Computed values

WSeTe, ultrathin sheet; hybrid DFT (HSE06); computed smallest direct gap: 1.679 eV
aluminum nitride (AlN) (P6_3/mmc, No. 194); PBE0@PBE; computed smallest direct gap: 4.525 eV; vs experimental value: AlN (F-43m): smallest direct gap 5.93 eV (film, spectroscopic ellipsometry)
Tl2TeCl6 (Fm-3m), +1.5% biaxial strain in the (001) plane; HSE06@PBE; computed smallest direct gap: 3.357 eV
InAlPAs (Pmm2), -4.5% biaxial strain in the (001) plane; GW (G0W0 from PBEsol); computed smallest direct gap: 1.819 eV
HfTiI8 (P2); MS2; computed smallest direct gap: 1.382 eV
sodium bismuth sulfide (NaBiS2) (R-3m, No. 166), -1.6% (0001) biaxial strain; DFT-PBE; computed smallest direct gap: 1.690 eV; vs experimental value: NaBiS2 (alloy, Fm-3m): band gap 1.4 eV (nanostructure, optical absorption)
Li2NbTaO6 (R3); DFT (LDA); computed smallest direct gap: 4.252 eV
HfZrO4 (I-4m2), on the lattice of HfTiO4; hybrid DFT (HSE06); computed smallest direct gap: 6.162 eV
Pt2SSe3, ultrathin sheet; DFT-PBE; computed smallest direct gap: 1.574 eV
zinc-blende GaP (F-43m); DFT (LDA); computed smallest direct gap: 1.892 eV; vs experimental value: smallest direct gap 2.78 eV (298 K, at zone centre)
In2SeS (R3m, No. 160), +0.75% (0001) biaxial strain; HSE06@PBE (remark: doubtful: the step to a band edge, which was taken from another method's bands, may not hold here); computed smallest direct gap: 0.735 eV
lutetium tantalum oxide (LuTaO4) (P-4m2, No. 115), at p = 3 GPa; DFT (r2SCAN); computed smallest direct gap: 3.059 eV